First-principles data

| Formula | Space group | Case | Method | Atomic volume [Å^3/atom] | measured |
|---|---|---|---|---|---|
| SrFe2HfO6 | R3 | - | MACE-MPA-0 (machine-learned potential) | 12.3 | - |
| dimagnesium silicate | No. 227 | - | DFT (PBEsol) | 9.4 | volume = 9.36 Å³/atom (diffraction) |
| monoclinic nickel(II) tungstate | - | - | PET-OMat-S (machine-learned potential) | 11.2 | volume = 10.65 Å³/atom (diffraction) |
| Pb2HfTiO6 | No. 160 | - | MACE-MPA-0 (machine-learned potential) | 13.7 | - |
| α-yttrium | - | - | CHGNet 0.3.0 (machine-learned potential) | 32.9 | volume = 33.79 Å³/atom (diffraction) |
| ScNbC2 | No. 166 | -3% biaxial strain in the (11-20) plane | DFT (PBEsol) | 11.0 | - |
| HfWN2 | No. 174 | - | PET-OMat-S (machine-learned potential) | 11.7 | - |
| Ta2O5 | Cmmm | - | DFT (PBEsol) | 13.8 | Ta2O5 (Pmmm): volume = 12.73 Å³/atom (diffraction) |
| PtCoCuAl | P4mm | - | PET-OMat-S (machine-learned potential) | 12.9 | - |
| tetragonal strontium tin oxide | No. 140 | at 2.5 GPa | PET-OMat-S (machine-learned potential) | 13.5 | SrSnO3 (Pnma) at ambient pressure: volume = 13.13 Å³/atom (diffraction) |
| NbMoPt2 | No. 6 | -1% biaxial strain in the (001) plane | r2SCAN meta-GGA | 15.6 | - |
| Hf2ZrCN2 | No. 5 | -1.2% biaxial strain in the (001) plane | DFT (PBE) | 11.9 | - |
| ZrTiN | No. 65 | +2% uniaxial strain along [010] | PET-OMAD-S (machine-learned potential) | 14.0 | - |
| SnGe3Te4 | No. 12 | -0.8% uniaxial strain along [001] | DFT (PBEsol) | 26.8 | - |
| CoNiSn2 | No. 51 | - | r2SCAN meta-GGA | 17.1 | - |
| Co | Fm-3m | - | DFT (PBEsol) | 10.4 | volume = 11.17 Å³/atom (diffraction) |